compound; space group; case; functional; result; experiment
NaGeTaO5; C2/c; -; HSE; ΔE_f -2.38 eV/atom; -
LuLa4; R-3m; -; r2SCAN+rVV10; "maximum local magnetic moment 0.16 Bohr magnetons; magnetisation μ_0M 0.00 T; spin polarization ratio at the Fermi energy (absolute value) 0.0 %; energy change from FM to the most stable non-FM ordering -17 meV per magnetic atom"; -
Na2Al2O7B2; C2; -; r²SCAN; atomic volume 11.8 A^3/atom; Na2Al2O7B2 (P-31c): volume 11.78 Å³/atom (diffraction)
Cu2Mg2Se3; R-3m; temperature: 300, bands: hse06, carriers: holes, doping: 19; strained cells' stresses (r2SCAN+rVV10); longitudinal modulus C_L as entered in AMSET 128 GPa; -
SnIrAs; Pmn2_1; -; r2SCAN+rVV10; net magnetization 0.00 μB per atom; -
TiPbS2; R-3m; -; GGA-PBEsol; net magnetization 0.00 μB per atom; -
BaSnP2O8; C2/m; -; r2SCAN+rVV10; "frequency of the lowest-lying optic mode at the zone centre 61 cm⁻¹; maximum phonon frequency ω_max at Γ (with NAC) 1201 cm⁻¹"; -
NbN; R-3m; -; GGA-PBEsol; atomic volume 10.5 A^3/atom; NbN (Fm-3m): volume 10.50 Å³/atom (diffraction)
ScGa3Al2; P-3m1; -; r²SCAN; "volumetric mass density 5.11 g/cc; energy above the lowest-energy combination of other phases 17 meV/atom; cohesive energy (E_coh) 3.61 eV/atom; DOS at E_F 0.37 per eV per atom"; -
Sn6Ba3As4S15; R3m; -; HSE; calculated band-gap energy 2.11 eV; -
CaSiF6; R3m; -; r²SCAN; atomic volume 17.7 A^3/atom; -
Li5Ti2(N3)N4; R-3m; -; r2SCAN+D4; ΔE_f -0.82 eV/atom; -